Task: estimate the revPBE result for IrCo2 (space group #71) (remark: doubtful: it includes the strain energy of another functional's geometry).
Answer: formation energy per atom 0.1 eV per atom

Task: estimate the r2SCAN result for a free-standing 2D crystal of Hf2Zr2S5Se3 (space group #8) (1-layer slab).
Answer: average electron effective mass 0.40 m_0

Task: estimate the PBEsol result for the (100) surface of TiVO4 (space group #119) (7.5 Å slab).
Answer: electronic density of states near the Fermi level (within about 0.2 eV) 0.396 states/eV per atom, spin polarization ratio near the Fermi energy 75.46 % and largest atomic spin magnetic moment 1.040 μB

Task: estimate the PBE result for a free-standing 2D crystal of ordered MoSe1.5Te0.5 (space group #8) (2-layer).
Answer: theoretical band gap 0.9 eV
When MoSe1.5Te0.5 (alloy, P63/mmc) is measured, the optical gap is 1.42 eV (1 layer, photoluminescence peak).